{"formula": "hafnium tantalum carbide (HfTa2C3)", "sg": "P-3m1", "xc": "DFT (PBEsol)", "E_f [eV per atom]": -0.82}
{"formula": "SnRbCsClI5", "sg": "Imm2", "xc": "DFT (PBEsol)", "E_f [eV per atom]": -1.19}
{"formula": "lead calcium titanium oxide (PbCaTi2O6)", "sg": "I-42m", "xc": "PW91", "computed bandgap [eV]": 1.89}
{"formula": "MgH2O2", "case": "ultrathin sheet", "xc": "DFT (PBE)", "lattice parameter a [angstrom]": 3.173, "separation of the outermost nuclei along the surface normal [angstrom]": 4.005}
{"formula": "Pb5S2Se3", "sg": "C2/m", "xc": "DFT (PBEsol)", "E_f [eV per atom]": -0.54}
{"formula": "strontium aluminum hafnium oxide (SrAl2HfO6)", "sg": "P4/mmm", "case": "under an applied pressure of 1.5 GPa", "xc": "DFT (PBE)", "average electron effective mass [mₑ]": 0.59}
{"formula": "HgSrPBr", "sg": "Pmm2", "case": "uniaxial ε_[010] = +2%, ε_⊥ = 0", "xc": "HSE06@PBE", "computed bandgap [eV]": 0.94}
{"formula": "SnGeSi2O8", "sg": "Immm", "xc": "DFT (PBE)", "remark": "doubtful: it includes the strain energy of another functional's geometry", "E_f [eV per atom]": -1.97}
{"formula": "cubic BaSnO3", "sg": "Pm-3m", "case": "started as Pmmm", "xc": "rigid-ion Morse (force field)", "B_0 [GPa]": 154, "experiment": "bulk modulus = 145.87 GPa (cubic, ceramic, 298 K, about 95% dense, derived from measured E and G)"}
{"formula": "Ge2Si", "sg": "C2/m", "case": "under an applied pressure of 8 GPa", "xc": "PET-OMat-S (machine-learned potential)", "mean atomic volume [A^3/atom]": 20.5}
{"formula": "ordered Hf0.5Zr0.5O2", "sg": "P-3m1", "xc": "HSE06@PBE", "computed minimum direct energy gap [eV]": 6.287}
{"formula": "CaHgBiF", "sg": "P4/nmm", "xc": "SCAN", "N(E) within ~0.2 eV of E_F [states/eV per atom]": 0.186}
{"formula": "diamond cubic Sn", "xc": "GFN1-xTB (tight binding)", "mean atomic volume [A^3/atom]": 34.4, "experiment": "volume = 34.19 Å³/atom (diffraction)"}
{"formula": "indium gallium aluminum phosphide (In2GaAl3P6)", "sg": "Cm", "xc": "HSE06@PBE", "computed minimum direct energy gap [eV]": 2.348}
{"formula": "W2Ta", "sg": "P-3m1", "case": "on the lattice of W2Mo", "xc": "r2SCAN meta-GGA", "remark": "doubtful", "avg. Fermi velocity v_F [10⁵ m/s]": 7.932}
{"formula": "AlGa3N3P", "sg": "P3m1", "xc": "MACE-MPA-0 (machine-learned potential)", "c44 [GPa]": 57.91}
{"formula": "SnSiGeO6", "sg": "P1", "xc": "r2SCAN meta-GGA", "mean atomic volume [A^3/atom]": 14.4}
{"formula": "Nb2Ti3C2N3", "sg": "R3m", "case": "+0.75% isotropic strain within the (0001) plane", "xc": "MACE-MPA-0 (machine-learned potential)", "mean atomic volume [A^3/atom]": 10.4}
{"formula": "cadmium gallium sulfide (CdGa2S4)", "sg": "Fd-3m", "case": "under uniaxial strain of -2.4% in the [001] direction", "xc": "mBJ", "remark": "doubtful", "hole eff. mass (directional harmonic avg.) [mₑ]": 0.837, "experiment": "unstrained CdGa2S4 (I-4): hole mass = 0.59 m_e (single crystal, 10 K, analysis of measured exciton spectra)"}
{"formula": "strontium hafnium titanium oxide (Sr3HfTi2O9)", "sg": "Cmmm", "case": "-1% isotropic strain within the (001) plane", "xc": "MACE-MPA-0 (machine-learned potential)", "strain energy E_s [meV/atom]": 2.959, "average in-plane stress (σ_xx + σ_yy)/2 (tensile > 0) [GPa]": -3.762}
{"formula": "ordered Cd0.5Zn0.5Se", "sg": "P3m1", "xc": "DFT (PBEsol)", "remark": "doubtful", "ε(0)": 11.1}
{"formula": "In2Ga2N3As", "sg": "P3m1", "xc": "GFN1-xTB (tight binding)", "remark": "doubtful: it relaxed to a cell whose proportions differ from the given one's by over 8%", "mean atomic volume [A^3/atom]": 16.3}
{"formula": "vanadium selenide (VSe2)", "case": "ultrathin sheet", "xc": "DFT (PBEsol)", "remark": "doubtful", "N(E) within ~0.2 eV of E_F [states/eV per atom]": 0.758, "highest spin magnetic moment among all atomic sites [μ_B]": 0.195}
{"formula": "molybdenum phosphide (Mo2P)", "sg": "I4_1/amd", "xc": "PET-OMat-S (machine-learned potential)", "remark": "without LO-TO splitting", "ω_max(Γ) [1/cm]": 364}